Simulation summary

BaOSb₂Sr₃ (space group I4mm) was studied in r2SCAN, where its ΔHf equals -1.8 eV per atom.

Within r2SCAN, ScSi₃Y (space group Pmma) is found to have a cell volume per atom of 19 Å³/atom.

SrSe·2H2O (space group P4mm) was studied in r2SCAN+rVV10, where its cell volume per atom equals 12 Å³/atom.

CuScS2 (space group P3m1) was studied in HSEsol, where its calculated energy band gap equals 1.9 eV. When it is measured, the band gap is 2.05 eV (powder, diffuse reflection spectroscopy).

Within HSE06, O₂Rb₂ (space group I4₁/amd) is found to have a calculated minimum direct energy gap of 1.63 eV.

Within HSEsol, BrScSe (space group Pmmn) is found to have a ΔHf of -2.0 eV per atom.

BBaF₅ (space group Pmn2₁) was studied in PBE, where its magnetization M equals 0.0 Bohr magnetons per atom.

Within r2SCAN+rVV10, BiF₃O₂Tl₄ (space group P4/nmm) is found to have a mass density of 8.90 g/cm³ and a cohesive energy per atom of 3.56 eV per atom.